Simulation summary

crystal  space group  system  theory  remark  result  measured
LiYRh4  R-3m, rhombohedral  -  r2SCAN meta-GGA  the magnetic order is undecided  magnetic moment 0.0 μB/atom  -
AlGeTe  R-3m, rhombohedral  -  r2SCAN+rVV10, averaged at 300 K  -  mean hole mass 0.35 mₑ  -
KYCdTe3  R3m  -  DD-r2SCANH with spin-orbit coupling  -  calculated band gap 2.1 eV  -
NaAlSiO4  P1  -  r2SCAN+rVV10  -  density 2.47 g/cm³; energy above competing phases 23 meV/atom; cohesive energy 5.99 eV/atom  NaAlSiO4 (low carnegieite, triclinic): density = 2.51 g/cm³ (293 K)
K4PdH4Te  P4/mmm, tetragonal  -  r2SCAN meta-GGA  -  volume 27 Å³/atom  -
CaNb2O4  Pbcm  temperature: 300  r2SCAN meta-GGA  -  lattice thermal conductivity in its best direction at 300 K by the Boltzmann equation in r2SCAN 22.34 W/(m K); mean lattice thermal conductivity with one isotope of each element at 300 K by the Boltzmann equation in r2SCAN 16.46 W/(m K); share of the heat-carrying phonons' scattering that is by four-phonon collisions at 300 K by the Boltzmann equation in r2SCAN 4 %; free path beyond which half of the heat is carried at 300 K by the Boltzmann equation in r2SCAN 38.0 nm  -
Ga2GeS4  P-3m1, trigonal  -  r2SCAN+rVV10  -  density-of-states mass of the electrons 0.60 mₑ; electron mass in the lightest direction 0.31 mₑ; electron mass in the heaviest direction 0.45 mₑ; electrons' distance to the next band at their edge 0.35 eV; density-of-states mass of the holes 7.24 mₑ; hole mass in the lightest direction 0.98 mₑ  -
L10 NiZn  -  -  PBEsol with the coupling to phonons  -  Sommerfeld coefficient γ 1.51 mJ/(mol K²)  -
LiAlO2  I41/amd  -  r2SCAN meta-GGA  -  electronic permittivity 3.00; lowest optical vibration 185 cm⁻¹; highest vibration at Γ, with the longitudinal shift 859 cm⁻¹; polar coupling factor 1/ε∞ − 1/ε0 0.265  -
LiBa2(BO3)F2  P-421m  -  r2SCAN meta-GGA  -  magnetic moment 0.0 μB/atom  -
ZrTaN2  P63/mmc  -  r2SCAN meta-GGA  -  formation energy -1.5 eV/atom  -
AgGaGeS4  I-4, tetragonal  -  r2SCAN meta-GGA  -  formation energy -0.5 eV/atom  -
SbOF  P21  -  r2SCAN+rVV10  -  magnetic moment 0.0 μB/atom  -
LaRuPtSi2  I-4m2  -  r2SCAN meta-GGA  -  volume 18 Å³/atom  -
LaNiGe  I41md, tetragonal  -  r2SCAN meta-GGA  -  magnetic moment 0.0 μB/atom  -
Ag2CuSbS4  Pmn21  -  HSE06 hybrid DFT  -  calculated least direct gap 0.82 eV  -
YHCl  P4/nmm  -  r2SCAN+rVV10  -  volume 17 Å³/atom  -
Ti2AsPo2  R-3m  -  r2SCAN meta-GGA  -  phonon-limited resistivity at 300 K along the best direction 44.56 μΩ cm  -
Mg3Tl  Fm-3m, cubic  -  GGA-PBEsol  -  density 5.06 g/cm³; states at Fermi level 0.42 per eV per atom  -
hexagonal La2O3  P-3m1, trigonal  -  r2SCAN meta-GGA  -  volume 16 Å³/atom  La2O3 (Ia-3): volume = 18.62 Å³/atom (diffraction)
La3I  P-6m2, hexagonal  -  r2SCAN+rVV10  -  density 6.09 g/cm³; energy above competing phases 61 meV/atom; cohesive energy 4.12 eV/atom; states at Fermi level 0.61 per eV per atom  -
Ca2CdP2  Cmc21, orthorhombic  -  r2SCAN+rVV10, for one domain at 0 K  -  size of the longitudinal piezoelectric coefficient d along c 19.3 pC/N  -
WMnP2  P63/mmc, hexagonal  -  r2SCAN meta-GGA  -  calculated band gap 0.0 eV  -
Cs6Ca5In4Cl20  P1, triclinic  -  r2SCAN+rVV10  -  magnetic moment 0.0 μB/atom  -